Computed values

crystal, space group, system, method, remark, result, expt.
CdSSeZn, Pm, -, HSE06@PBE, -, computed E_gap 1.84 eV, "Cd0.5Zn0.5S0.5Se0.5 (wurtzite, P63mc): band gap = 2.45 eV (film, 300 K, optical transmission)"
AlAs4In5N2, Pmm2, -, SevenNet-l3i5 (machine-learned potential), without LO-TO splitting, top zone-centre optical mode 429 cm⁻¹, -
C2VW, Pmm2, (001)-plane biaxial strain: +2%, PBE, -, "near-Fermi-level density of states (DOS, window half-width ≈ 0.2 eV) 0.739 states/eV per atom; mean Fermi velocity ⟨vF⟩ 3.035 10⁵ m/s", -
Ba2MnB6O12, R-3, -, PBE+U, -, volume per atom 12.3 Å3/atom, volume = 11.78 Å³/atom (diffraction)